Calculated properties

r²SCAN run on LaYMg6 [R-3m] finished: cell volume per atom = 25 A^3/atom
r²SCAN run on BaLa3MgAlO8 [Amm2] finished: cell volume per atom = 14 A^3/atom
r2SCAN+rVV10 run on KSmTe2 (potassium samarium telluride) [R-3m] finished: cell volume per atom = 36 A^3/atom
r²SCAN run on Ca6TaO8 (calcium tantalum oxide) [Fm-3m] finished: cell volume per atom = 14 A^3/atom
r2SCAN+U run on Na2NiTiO4 [P2/m] finished: cell volume per atom = 10 A^3/atom
r²SCAN run on MnNiP2 [Pmc21], no spin finished: cell volume per atom = 12 A^3/atom
r2SCAN+U run on LiNiBO3 (lithium nickel borate) [P-6] finished: cell volume per atom = 9 A^3/atom
r2SCAN+rVV10 run on ZnInAsTe [Pmn21] finished: cell volume per atom = 28 A^3/atom
r²SCAN run on ZrTi2N (zirconium titanium nitride) [C2/m] finished: cell volume per atom = 15 A^3/atom
r²SCAN run on intermetallic CoRu3In [Cm] finished: cell volume per atom = 15 A^3/atom
r2SCAN+rVV10 run on full-Heusler Ni2ZrGa finished: cell volume per atom = 14 A^3/atom [experiment: volume 14.21 Å³/atom (diffraction)]
r²SCAN run on SrMg2N2 (strontium magnesium nitride) [P-3m1] finished: cell volume per atom = 14 A^3/atom
r²SCAN run on ScNbSi (scandium niobium silicide) [P4/nmm] finished: cell volume per atom = 19 A^3/atom
r²SCAN run on Au8TaO4(AsO4)7 [C2] finished: cell volume per atom = 16 A^3/atom
r²SCAN run on Ca(OH)2 [P21/c] finished: cell volume per atom = 9 A^3/atom [experiment: Ca(OH)2 (P-3m1): volume 10.96 Å³/atom (298 K, diffraction)]
HSE06 run on BaSr3Ti4O12 (barium strontium titanium oxide) [I4mm] finished: cell volume per atom = 12 A^3/atom
r²SCAN run on intermetallic YNb2Ga4 [I4/mmm] finished: cell volume per atom = 18 A^3/atom
r2SCAN+rVV10 run on K2Sn2S3 (potassium tin sulfide) [P21/c] finished: cell volume per atom = 29 A^3/atom
r²SCAN run on intermetallic NiIr7 [Fm-3m] finished: cell volume per atom = 14 A^3/atom
HSE06 run on perovskite CaCrO3 finished: cell volume per atom = 10 A^3/atom
r²SCAN run on Y3Zr2N4 (yttrium zirconium nitride) [P-3m1], no spin finished: cell volume per atom = 15 A^3/atom
r2SCANh run on Sr24VW7O48 [P-1] finished: cell volume per atom = 14 A^3/atom
r²SCAN run on ZnAl2SiN4 [I-42m] finished: cell volume per atom = 10 A^3/atom
r²SCAN run on intermetallic Ca3Rh2Bi3 [Cmcm] finished: cell volume per atom = 26 A^3/atom
r²SCAN run on PtZnGe [F-43m] finished: cell volume per atom = 17 A^3/atom
r²SCAN run on Ho2HgO4 (holmium mercury oxide) [C2/m] finished: cell volume per atom = 15 A^3/atom [experiment: volume 14.80 Å³/atom (diffraction)]
r²SCAN run on LiWO2(PO4) [Pna21] finished: cell volume per atom = 11 A^3/atom
r2SCAN0 run on PbZr15O32 (lead zirconium oxide) [P1] finished: cell volume per atom = 11 A^3/atom
r2SCAN+rVV10 run on BiSnSe2I [Pnma] finished: cell volume per atom = 32 A^3/atom
r2SCAN+rVV10 run on intermetallic HfAu3 [Pmmn] finished: cell volume per atom = 18 A^3/atom
r2SCANh run on Cu16Si8OSe16S7 [Pm] finished: cell volume per atom = 20 A^3/atom
r2SCAN+rVV10 run on Sc2Se2S [Fddd] finished: cell volume per atom = 23 A^3/atom